Simulation summary

GdCrO3 (space group Pnma) was studied in PBEsol+DMFT (remark: not the ground state; 4f levels left out), where its calculated band gap equals 2.11 eV. Measurements on GdCrO3 (Pnma) find an optical gap of 3.21 eV (from a Tauc plot for a direct gap, at an unstated temperature, by diffuse reflectance, on a powder).

The (010) surface plane of Co4Pt3Ni (space group Immm) (9.3 Å thick film) was studied in GGA-PBEsol, where its mean distance to the nearest neighbour equals 2.492 Å, its distance between the film's outermost nuclei equals 7.535 Å and its shortest distance between two atoms equals 2.405 Å.